formula & symmetry & case & theory & remark & theoretical band-gap energy [eV] & observed \\
\hline
WMoTe4 & C2/m & - & RPBE & - & 0.78 & - \\
AgNbO3 & R-3c & - & DFT-PBEsol & doubtful: the gap is so narrow that the bands may be crossed or inverted & 0.02 & AgNbO3 (perovskite): band gap 2.7 eV (approximate value) \\
HfNbO4 & Pc & - & MS2 & - & 0.00 & - \\
GeBi2Te4 & R-3m & ultrathin sheet, 2-layer slab & hybrid DFT (HSE06) & - & 0.98 & bulk GeBi2Te4 (R-3m): band gap 0.18 eV \\
Al2NP (10-10) surface & R-3m & slab thickness = 3.6 Å & DFT-PBEsol & - & 0.00 & - \\
diamond cubic Si & - & - & PW91 & - & 0.60 & band gap 1.1 eV (diamond cubic) \\
InAl2P3 (11-20) surface & P3m1 & slab thickness = 8.0 Å & WC & - & 1.40 & - \\
Sr2MgWO6 & Fm-3m & - & HSE06@PBE & - & 4.62 & Sr2MgWO6 (I4/m): optical gap 3.6 eV (onset of absorption, approximate) \\